DFT results

GGA-PBEsol gives trigonal BaInSnH in P3m1, #156 a C13 of 20.37 GPa, a C33 of 40.96 GPa, a C44 of 31.01 GPa and a Poisson's ratio from the Hill-averaged bulk and shear moduli of 0.203.

As measured, undoped Sb2Te3 (layered quintuple-layer structure, R-3m) has a band gap of 0.2 eV (scanning tunneling spectroscopy). r²SCAN0 gives niobium at the antimony position in tellurantimony (Sb₂Te₃) (1 out of 14) (remark: doubtful) a calculated width of the largest electronic gap close to EF of 1.232 eV and a calculated energy separation between the highest filled and lowest empty states of 1.232 eV.